Computed values

Compound & Symmetry & System & measured & Functional & Remark & Result \\
\hline
Zr2Co3NiSi4 & C222 & - & - & WC & - & average DOS within approximately ±0.2 eV of the Fermi level 0.634 states/eV per atom \\
Ti2SiSbTe2 & P-4m2 & - & - & r2SCAN+D3(BJ) & - & mass density 6.854 g/cc; nearest-neighbor distance averaged over all atoms 2.812 Å; lattice parameter a 3.851 Å; unit-cell parameter c 8.180 Å; mean distance between the antimony site and the 8 closest atoms 2.762 Å \\
KAuCl4 & P21/c & - & volume = 27.61 Å³/atom (diffraction) & DFT-PBEsol & - & average volume per atom 28 Å^3/atom \\
CuNiSbS3 & P212121 & -1% biaxial strain in the (001) plane & - & SevenNet-l3i5+D3(BJ) (machine-learned potential) & doubtful: it relaxed to a cell whose proportions differ from the given one's by over 8% & elastic strain energy 0.740 meV atom⁻¹; ⟨σ∥⟩ (tension positive) -0.667 GPa \\
BaMnOsO6 & P-31c & - & - & DFT-r2SCAN & doubtful & E_f -1.9 eV per atom \\
CaNiSnGe2 & I4mm & - & - & WC & doubtful: it includes the strain energy of another functional's geometry & E_f -0.4 eV per atom \\
Fe2B & I4/mcm & spins parallel & Fe2B (tetragonal CuAl2-type, I4/mcm): ordered moment = 1.9 μB (for Fe) & DFT-HSE06 & - & average DOS within approximately ±0.4 eV of the Fermi level 0.255 states/eV per atom; spin polarization near the Fermi level -23.47 %; largest atomic spin magnetic moment 2.666 μ_B \\
HfVO4 & C2/m & - & - & MS2 & - & magnetization M 0.2 μB per atom \\